First-principles data

We ran GFN1-xTB (tight binding) on SiSn in F-43m and found that its bulk modulus is 64 GPa.
When ordered Ba0.75Ca0.25H2 in Pm-3m is calculated with PET-MAD-S 1.6+D3(BJ) (machine-learned potential), the bulk modulus is 30 GPa.
We ran MACE-MPA-0 (machine-learned potential) on BAl2AsSb2 in Cm and found that its bulk modulus is 69 GPa.
When Cu2Zn3O5 in R3m is calculated with SevenNet-0 (machine-learned potential), the bulk modulus is 127 GPa.
When Mo2CrTaP4 in Pmm2 is calculated with PET-OMat-S (machine-learned potential), the bulk modulus is 199 GPa.
We ran MACE-MPA-0+D3(BJ) (machine-learned potential) on BiSb3Si4O14 in R-3m and found that its bulk modulus is 232 GPa.
We ran PET-MAD-S 1.6 (machine-learned potential) on PdAuSn8 in C222 and found that its bulk modulus is 54 GPa.
We ran PBEsol on PbSiS4 in I-4 and found that its bulk modulus is 16 GPa.
We ran WC on FeVSb in F-43m (cell parameters taken from NbFeSb) and found that its bulk modulus is 59 GPa.
We ran PET-OMat-S (machine-learned potential) on InBNAs in R3m and found that its bulk modulus is 110 GPa.
When Pb2Ge2C in Cm is calculated with PET-OMAD-S (machine-learned potential), the bulk modulus is 31 GPa.
When Hf2Zr2N3 in R3m is calculated with PET-OMAD-S (machine-learned potential), the bulk modulus is 196 GPa.
When GaIn2Sb3 in I-4m2 is calculated with PET-OMat-S (machine-learned potential), the bulk modulus is 37 GPa.
We ran SevenNet-l3i5 (machine-learned potential) on CeLi2 in Fd-3m and found that its bulk modulus is 19 GPa.
As measured, unstrained CoSi (P213) has a bulk modulus of 207 GPa. We ran PBEsol on B20 CoSi (cell parameters taken from CoGe) and found that its bulk modulus is 109 GPa.
We ran PET-OMat-S (machine-learned potential) on Ge7Si5 in Cm and found that its bulk modulus is 70 GPa.
When MoRhAl in Pmmm is calculated with SevenNet-0 (machine-learned potential), the bulk modulus is 159 GPa.
We ran MACE-MPA-0 (machine-learned potential) on Co3Pt2Ni3 in P4mm and found that its bulk modulus is 212 GPa.
We ran PBEsol on ordered In0.5Al0.5P0.5Sb0.5 in Pmm2 (cell parameters taken from InGaPSb) and found that its bulk modulus is 61 GPa.
Measurements on CuCl (F-43m) find a bulk modulus of 38.1 GPa (powder, high-pressure neutron diffraction). We ran LDA on zinc-blende CuCl in F-43m and found that its bulk modulus is 81 GPa.
We ran PBEsol on TiNiGe in F-43m (on the lattice of TiNiSn) and found that its bulk modulus is 80 GPa.
In the lab, unstrained GaP (F-43m) shows a bulk modulus of 88.7 GPa. We ran PBE on GaP (cell parameters taken from GaAs) and found that its bulk modulus is 39 GPa.
When HfKCsF6 in P3m1 is calculated with WC, the bulk modulus is 28 GPa.
We ran r²SCAN on L12 Ga3Sc and found that its bulk modulus is 82 GPa.